Simulation summary

| compound | space group | case | functional | calculated electronic band gap [eV] | expt. |
|---|---|---|---|---|---|
| orthorhombic ordered Hf0.5Ti0.5Si2 | F222, orthorhombic | under 5 GPa pressure | r2SCAN | 0.00 | - |
| Sb2Se3 | Pnma | -1.5% uniaxial strain along [001] | HSE06@PBE | 1.14 | unstrained Sb2Se3 (orthorhombic, Pnma): band gap 1.2 eV (0 K, approximate) |
| monoclinic ZnI2O6 | P21, monoclinic | (001) biaxial strain, ε = -0.75% | PBEsol | 2.89 | unstrained ZnI2O6 (P21): optical gap 3.9 eV (at room temperature, by optical absorption) |
| monoclinic ordered Sn0.5Si0.5O2 | P21, monoclinic | (010) biaxial strain, ε = -0.5% | HSE06@PBE | 4.23 | - |